## UReO6 (P21/c)
r2SCAN+rVV10 results
volume per atom: 15 A^3/atom

## Bi2GaSnTe6 (P-1, no. 2)
r2SCAN+rVV10 results
volume per atom: 34 A^3/atom

## La5YGe4 (R-3, no. 148)
r²SCAN results
volume per atom: 30 A^3/atom

## SrInRhO4 (P2/c, no. 13)
r²SCAN results
volume per atom: 15 A^3/atom

## V6Rh7Bi7 (P1, no. 1)
r2SCAN+rVV10 results
volume per atom: 20 A^3/atom

## PtOF2 (P21212, no. 18)
r2SCAN+rVV10 results
volume per atom: 12 A^3/atom

## GaSi (P-1, no. 2)
r²SCAN results
volume per atom: 20 A^3/atom

## CsFeI4 (Pnma)
r2SCAN+U+rVV10 results
volume per atom: 46 A^3/atom
observed: CsFeI4 (P21/c): volume 43.56 Å³/atom (diffraction)

## V4ZnGa3 (P-4m2, no. 115)
GGA-PBEsol results
volume per atom: 14 A^3/atom

## CaZnOTe (P63mc, no. 186)
r²SCAN results
volume per atom: 21 A^3/atom

## MnMoO4 (Pnma)
HSE results
volume per atom: 15 A^3/atom
observed: MnMoO4 (C2/m): volume 14.23 Å³/atom (diffraction)

## CuAlTeSe (Cc, no. 9)
r²SCAN results
volume per atom: 24 A^3/atom

## barium platinate (Pm-3m, no. 221)
r²SCAN results
volume per atom: 13 A^3/atom

## Co2B6O9ClF2(NO3) (P3, no. 143)
r2SCAN+U+rVV10 results
volume per atom: 11 A^3/atom

## Nb13B2N5 (P3, no. 143)
r²SCAN results
volume per atom: 13 A^3/atom

## Sc2Ag3Ge3 (Amm2, no. 38)
r²SCAN results
volume per atom: 18 A^3/atom

## Zr9C (C2/m, no. 12)
r²SCAN results
volume per atom: 21 A^3/atom

## Sc3O4 (Cc, no. 9)
r²SCAN results
volume per atom: 13 A^3/atom

## Lu2ZnS4 (Fd-3m, no. 227)
r²SCAN results
volume per atom: 22 A^3/atom

## Mn2Au2Te (Cmcm, no. 63)
r2SCAN+rVV10 results
volume per atom: 21 A^3/atom

## Bi2Sb3P3 (C2/m)
r2SCAN+rVV10 results
volume per atom: 29 A^3/atom

## Pb2PoS (R-3m)
r2SCAN+rVV10 results
volume per atom: 31 A^3/atom

## Rh2Pd3Bi4 (C2/m)
r2SCAN+rVV10 results
volume per atom: 21 A^3/atom

## Mn3MoN4 (P-3m1, no. 164)
r²SCAN results
volume per atom: 10 A^3/atom